DFT results

rock-salt lanthanum arsenide, under biaxial strain of -3.6% in the (001) plane, other dimensions fixed | DFT-PBE (remark: doubtful) | D(E) averaged from about 0.2 eV below to about 0.2 eV above EF 0.119 states/eV per atom
monoclinic W4SSe7 [No. 6] | PBE+D3(BJ) (remark: doubtful) | electron band mass 0.45 m0
GeSi2N4 [P21/m], +2% uniaxial strain along [010] | DFT-PBEsol | a-axis length 7.709 Å | b 3.024 Å | c 7.739 Å | volumetric mass density 3.912 g/cm3 | mean nearest-neighbour distance 1.753 Å | distance from germanium to the closest atom in its first coordination shell 1.829 Å
hexagonal ReMo3S8 (rhenium molybdenum sulfide) [No. 187] | PBE+D3(BJ) | volumetric mass density 5.905 g/cm3 | mean nearest-neighbour distance 2.399 Å | a-axis length 3.145 Å | c 23.99 Å | average distance from the Re site to its 6 nearest neighbors 2.396 Å
tetragonal SnCdS2 (tin cadmium sulfide) [No. 123] | DFT-r2SCAN | atomic volume 22.3 Å³ per atom
orthorhombic La-123, (001) in-plane biaxial strain of +1.5% | PET-OMat-S (machine-learned potential) | atomic volume 14.5 Å³ per atom
trigonal Hf2VSe3Te3 [No. 156] | PBE+D3(BJ) | atomic volume 24.8 Å³ per atom
Ti2IrPdSi4 [Pm], +3% biaxial strain in the (001) plane | MACE-MPA-0 (machine-learned potential) | strain energy 12.24 meV atom⁻¹ | average of the two in-plane principal stresses (tension taken as positive) 4.438 GPa
orthorhombic Pb3CdTe4 (lead cadmium telluride) [No. 74], (100) in-plane biaxial strain of -2.4% | PET-OMAD-S (machine-learned potential) | strain energy 15.14 meV atom⁻¹ | average of the two in-plane principal stresses (tension taken as positive) -3.414 GPa
hexagonal MgBi intermetallic [No. 187], (0001) in-plane biaxial strain of +2% | DFT-PBE | calculated VBM–CBM gap 0.00 eV
rhombohedral SbAlP2 [No. 160] | DFT-PBEsol | D(E) averaged from about 0.2 eV below to about 0.2 eV above EF 0.149 states/eV per atom | avg. Fermi velocity vF 4.253 10⁵ m/s
tetragonal barium titanium oxide, (100) in-plane biaxial strain of -1.5% | DFT-PBEsol | atomic volume 12.5 Å³ per atom [observed: unstrained BaTiO3 (P4mm): volume 12.85 Å³/atom (diffraction)]